Calculated properties

Calculations on Ba<sub>2</sub>AgSb (Fm-3m, cubic) (+1.12% shear strain between [110] and [001]) with revPBE+D3(BJ) yield a min. optical phonon freq. at Γ (imag. as negative) of 67.03 cm^-1.

Calculations on cesium silver antimony chloride double perovskite with CHGNet 0.3.0 (machine-learned potential) yield a V/N of 32 Å³/atom. Experimentally, Cs2AgSbCl6 (Fm-3m) has a volume of 30.32 Å³/atom (213 K, diffraction).

Calculations on ZrSSe (P3m1, trigonal) (on the lattice of SnSSe) with LDA (VWN) yield a calculated energy band gap of 0.5 eV. Measurements on unstrained ZrSSe (alloy, P-3m1) find a band gap of 1.32 eV (optical absorption).

Calculations on BaTi3O6 (P4/mmm) (at 12 GPa) with GGA-PBE (remark: doubtful: the run may have ended in a false, metastable or unconverged electronic or spin state) yield a V/N of 11 Å³/atom.